We ran HSE06 hybrid DFT on Zn2MgSSe2 (#119) (under biaxial strain of +2% in the (100) plane) and found that its calculated direct gap Eg,dir is 2.798 eV.
When RbICl2 (#194) is calculated with r2SCAN meta-GGA, the calculated direct gap Eg,dir is 2.541 eV.
We ran SCAN0 on Na4K3RbS4 (#107) (under +1.8% shear between [100] and [001]) and found that its calculated direct gap Eg,dir is 4.494 eV.
We ran HSE06 hybrid DFT on PbSrSeO6 (#149) (fixed SrPbTeO6 cell) and found that its calculated direct gap Eg,dir is 2.620 eV.
When Ba3OTe2 (P-3m1) is calculated with OFR2, the calculated direct gap Eg,dir is 1.790 eV.
When Al2PSb (#160) is calculated with PBEsol+D3(BJ), the calculated direct gap Eg,dir is 0.369 eV.
When beta-oxalic acid (C2H2O4) (at 4 GPa) is calculated with HSE06+D3(BJ), the calculated direct gap Eg,dir is 5.158 eV.
We ran GW (G0W0@HSE06) on YZnSbO (P4/nmm) and found that its calculated direct gap Eg,dir is 1.432 eV.
When HgCdO2 (#194) is calculated with HSE06 hybrid DFT, the calculated direct gap Eg,dir is 2.016 eV.
When K2MgHfTe4 (I-42m) is calculated with vdW-DF2, the calculated direct gap Eg,dir is 1.799 eV.
When NaBrF2 (#194) (at 12 GPa) is calculated with GW (G0W0@r2SCAN), the calculated direct gap Eg,dir is 4.555 eV.
We ran HISS on ZnYPO (#166) (under +4.5% shear between [1-100] and [11-20]) and found that its calculated direct gap Eg,dir is 2.205 eV, its E_strained − E_unstrained is 6.906 meV atom⁻¹ and its shear stress τ is 3.002 GPa.
We ran PBE0 on RbO2Cl (#63) (under +1.8% shear between [001] and [100]) and found that its calculated direct gap Eg,dir is 5.518 eV.
We ran HSE06+D3(BJ) on 2H-WSe2 (#194) (under +1.8% shear between [11-20] and [0001]) and found that its calculated direct gap Eg,dir is 1.940 eV. When unstrained WSe2 (P63/mmc) is measured, the smallest direct gap is 1.62 eV (300 K, piezoreflectance).
We ran HSE06 hybrid DFT on InAsO4 (#63) and found that its calculated direct gap Eg,dir is 3.715 eV.
We ran HSE06 hybrid DFT on Al2CO (R-3m) (+0.75% biaxial strain in the (10-10) plane) and found that its calculated direct gap Eg,dir is 1.647 eV.